Computed values

Within HSE06@PBE, AlGaPAs in Pmc2<sub>1</sub>, #26 ([001], [010] shear strain component = +3.6%) is found to have a calculated energy gap of 1.76 eV. Within PBE, CdTiBi<sub>2</sub> in R-3m, #166 is found to have a calculated energy gap of 0.00 eV. InAl2Sb3 in P3m1 (+0.5% uniaxial strain along [1-100]) was studied in PBE0, where its calculated energy gap equals 1.72 eV. Within PBE, Zn<sub>4</sub>S<sub>3</sub>Se in P3m1, #156 (+1% strain applied along the [11-20] axis) is found to have a calculated energy gap of 1.64 eV. α-quartz silica (biaxially strained by +2.4% in the (0001) plane, cell otherwise fixed) was studied in HSE06@PBE, where its calculated energy gap equals 7.36 eV. Experimentally, unstrained SiO2 (quartz, P3121) has a band gap of 9.0 eV (approximate). Within PBE, Zr<sub>2</sub>AgIn in P4mm, #99 (using the Ti<sub>2</sub>AgIn cell parameters) is found to have a calculated energy gap of 0.00 eV. Within PBE, MgHg3Zn2S6 in P3m1 (-0.75% uniaxial strain along [0001]) is found to have a calculated energy gap of 0.34 eV. WFe in Cmmm, #65 (+1% strain applied along the [001] axis) was studied in PBEsol, where its calculated energy gap equals 0.00 eV. Cd<sub>2</sub>Zn<sub>2</sub>S<sub>3</sub>Se in P3m1, #156 (biaxial ε<sub>∥</sub> = -1.5%, (0001) plane) was studied in PBEsol, where its calculated energy gap equals 0.65 eV. Li<sub>4</sub>H<sub>3</sub>O<sub>3</sub>Cl in P2<sub>1</sub>/m, #11 was studied in PW91, where its calculated energy gap equals 4.72 eV. Within PBEsol, Zr<sub>3</sub>TiSnAl<sub>3</sub> in Pm, #6 is found to have a calculated energy gap of 0.00 eV. Within HSEsol, La4SbAs3 in Pm-3m (remark: doubtful: the step to a band edge, which was taken from another method's bands, may not hold here) is found to have a calculated energy gap of 0.00 eV. In4P3As in Amm2 was studied in GW (G0W0@PBE), where its calculated energy gap equals 0.84 eV. HfPtS<sub>4</sub> in P2/m, #10 (using the HfPtSe<sub>4</sub> cell parameters) was studied in vdW-DF-C09, where its calculated energy gap equals 0.70 eV. Cd1 Ge1 O7 Si2 in C2, monoclinic was studied in HSE06@PBE, where its calculated energy gap equals 4.91 eV. BaSrZr<sub>2</sub>O<sub>6</sub> in P4/mmm, #123 was studied in GW (G0W0@PBE), where its calculated energy gap equals 4.59 eV. In<sub>2</sub>Ga<sub>2</sub>SSe<sub>3</sub> in P3m1, #156 (at p = 2 GPa) was studied in PBE+D3(BJ), where its calculated energy gap equals 0.53 eV. Within GW (G0W0@PBE), InAlP<sub>2</sub> in P-4m2, #115 (+1% [001] uniaxial strain, lateral dimensions fixed) is found to have a calculated energy gap of 2.23 eV. Experiment gives Al0.5In0.5P (alloy, F-43m) a smallest direct gap of 2.61 eV (film, 6e+17 carriers per cm³, p-type cladding layer in laser structure, photoreflectance). Within PBE0@PBE, Zr<sub>2</sub>PbSiO<sub>8</sub> in I-4m2, #119 (+2.4% [001] uniaxial strain, lateral dimensions fixed) is found to have a calculated energy gap of 4.32 eV. Within HSE06@PBE, lanthanum lutetium oxide (LaLuO<sub>3</sub>) in P3m1, #156 is found to have a calculated energy gap of 6.09 eV. When LaLuO3 (Pnma) is measured, the optical gap is 5.6 eV (at an unstated temperature, on a single crystal). Within PBE0+D3(BJ)-ATM, Mg3HgSTe3 in Pmm2 (-1% uniaxial strain along [100]) is found to have a calculated energy gap of 2.61 eV. Within PBE0, In₈SSeTe₆ in Cmm2, No. 35 is found to have a calculated energy gap of 1.10 eV. Within PW91, orthorhombic PVO<sub>4</sub> in Cmcm, #63 (-2.4% strain applied along the [100] axis) (remark: not the ground state) is found to have a calculated energy gap of 0.00 eV. MgZn<sub>3</sub>O<sub>4</sub> in Amm2, #38 (-3% strain applied along the [010] axis) was studied in WC, where its calculated energy gap equals 1.18 eV. Experiment gives MgZn3O4 (alloy, P63mc) a band gap of 3.83 eV (film, optical absorption). MoNiSi in F-43m, #216 was studied in LDA, where its calculated energy gap equals 0.00 eV. Within r2SCAN, V<sub>3</sub>PtZn<sub>8</sub> in P4/mmm, #123 (remark: not the ground state) is found to have a calculated energy gap of 0.00 eV. In<sub>2</sub>GaAlN<sub>4</sub> in Cm, #8 (+2% strain applied along the [100] axis) was studied in BLYP+D3(BJ), where its calculated energy gap equals 0.82 eV. Y<sub>2</sub>InGa<sub>3</sub>N<sub>6</sub> in P31m, #157 was studied in PBEsol, where its calculated energy gap equals 0.94 eV. A two-dimensional crystal of Bi<sub>3</sub>SbSe<sub>2</sub>Te<sub>4</sub> (biaxially strained in plane by +1.5%) was studied in PBE0@PBE, where its calculated energy gap equals 1.87 eV. Within LDA, GeSSe in P-3m1, #164 is found to have a calculated energy gap of 0.00 eV. Zr<sub>3</sub>S<sub>4</sub> in Cmmm, #65 (biaxial ε<sub>∥</sub> = -3%, (100) plane) was studied in PBE, where its calculated energy gap equals 0.00 eV. Within PBEsol, HfZr3O8 in Pm is found to have a calculated energy gap of 4.23 eV.